DFT results

With HSE06, we obtain for NiTa2O6 (space group P42/mnm) a calculated widest gap near the Fermi level of 4.349 eV, a calculated gap between filled and empty levels of 4.349 eV and a largest spin moment on one atom of 1.755 μB. Measurements on it find an ordered moment of 1.6 μB (for Ni, 1.5 K, neutron powder diffraction).